Computed values

compound & space group & system & observed & functional & result \\
\hline
cubic Si$_4$Ge$_3$C & P$\bar{4}$3m & +3% (001) biaxial strain, out-of-plane dimension fixed & - & r²SCAN+rVV10 & Fermi-level density of states 0.041 states/eV per atom; energy difference ΔE with respect to the unstrained lattice 23.26 meV per atom; mean in-plane stress (negative in compression) 6.504 GPa \\
orthorhombic ordered Mg$_{0.25}$Zn$_{0.75}$Cl$_2$ & Immm & - & - & GGA-PBEsol & m$_e$* 0.35 m₀ \\
orthorhombic ZrO$_2$ & Pbcn & - & - & GLLB-SC & m$_e$* 1.48 m₀ \\
orthorhombic Ba$_2$SiO$_4$ & Pnma & under an applied pressure of 4 GPa & - & HSE06@PBE & calculated E$_g$ 6.69 eV \\
monoclinic TiPt$_3$SSe$_7$ & Pm & under an applied pressure of 3 GPa & - & PBE+D3(BJ) & atomic volume 19.1 Å³/atom \\
InSe & - & atomically thin sheet, +2.4% in-plane uniaxial strain perpendicular to the shortest lattice vector & - & PBE0@PBE & calculated E$_g$ 2.58 eV \\
orthorhombic ordered Ga$_{0.5}$Sc$_{0.5}$N & Pmc2$_1$ & - & - & GGA-PBE & calculated E$_g$ 2.38 eV \\
triclinic Cd$_4$AsPCl$_2$ & P1 & - & - & rev-vdW-DF2 & energy relative to the Pm ordering with 46% unlike pairs -41.59 meV per atom \\
ordered Sn$_{0.5}$Ge$_{0.5}$Se & - & atomically thin sheet, ε$_{biax}$ = +4.8% in plane & - & GGA-PBE & m$_e$* 0.28 m₀ \\
beta-quartz GeO$_2$ & P6$_2$22 & - & GeO2 (rutile, P42/mnm): band gap = 4.68 eV & mBJ & calculated E$_g$ 5.21 eV \\
orthorhombic Al$_4$Sb$_3$Bi & Pmm2 & - & - & MACE-MPA-0 (machine-learned potential) & incompressibility 52 GPa \\
ReO3-type WO$_3$ & - & - & WO3 (P21/c): volume = 13.22 Å³/atom (diffraction) & r²SCAN & atomic volume 13.8 Å³/atom \\
rhombohedral ZnSiN$_2$ & R$\bar{3}$m & (0001)-plane biaxial strain: -1% & - & GGA-PBE & strain perpendicular to the (0001) plane 0.373 % \\
trigonal ordered Ga$_{0.5}$Al$_{0.5}$As & P3m1 & - & - & PBEsol+D3(BJ) & atomic volume 22.4 Å³/atom \\
IrAgCuAl9 & P4mm & +1.5% biaxial strain in the (001) plane & - & GGA-PBE & density of states within about 0.4 eV of the Fermi energy 0.349 states/eV per atom; mean in-plane stress (negative in compression) 2.433 GPa \\
trigonal Ge$_2$Ga$_2$Se$_5$ & P$\bar{3}$m1 & under an applied pressure of 4 GPa & - & LDA & atomic volume 19.5 Å³/atom \\